* RbO3Cl (P2_1/m): HSE06@PBE computed direct band gap 7.221 eV
* MoO3, free-standing 2D crystal: PBEsol (remark: doubtful) computed direct band gap 2.761 eV
* Cs4PbSnSe6 (Cm), +2% biaxial strain in the (001) plane: SCAN computed direct band gap 1.304 eV
* Sb2STe2, sheet, +2.25% biaxial strain in its plane: PBE+D3 (remark: doubtful: the k-points may have missed a band edge, or a crossing of bands) computed direct band gap 0.875 eV
* GaAl3As4 (Amm2): HSE06@PBE computed direct band gap 1.878 eV; vs observed: Ga0.25Al0.75As (alloy, F-43m): smallest direct gap = 2.42 eV (300 K, Schottky barrier photoresponse)
* In4AlP3As2 (R3m), -2.4% biaxial strain in the (0001) plane: r2SCAN+rVV10 computed direct band gap 0.681 eV
* MgZnO2 (Pm), ε_biax = +1% in the (010) plane: HSE06@PBE computed direct band gap 3.475 eV; vs observed: MgZnO2 (alloy, P63mc): band gap = 4.5 eV (film)
* SnSiC2 (P3m1), -1.5% biaxial strain in the (0001) plane: PBEsol0 computed direct band gap 4.678 eV
* c-BP: rSCAN computed direct band gap 3.597 eV; vs observed: BP (F-43m): smallest direct gap = 4.25 eV (film, photo- and electroreflectance)
* MoW3S8 (R3m): LDA (VWN) computed direct band gap 1.605 eV; vs observed: Mo0.25W0.75S2 (alloy, P63/mmc): band gap = 2.27 eV (1 layer, 300 K, scanning tunnelling spectroscopy)
* HfZrO4 (Pmmn), ε_biax = -1% in the (001) plane: HSE06@PBE computed direct band gap 6.358 eV
* MgCdS2 (P3m1), -2% uniaxial strain along [11-20]: LAK computed direct band gap 2.852 eV